Within r²SCAN, dicalcium ruthenate [Cmce, No. 64] (biaxial ε_∥ = +2%, (001) plane) is found to have a volume per atom of 13 Å^3/atom. In experiments on unstrained Ca2RuO4 (Pbca), the volume is 12.69 Å³/atom (diffraction). Within HSE, HfTi2O6 [C2] is found to have a calculated energy gap of 5.5 eV.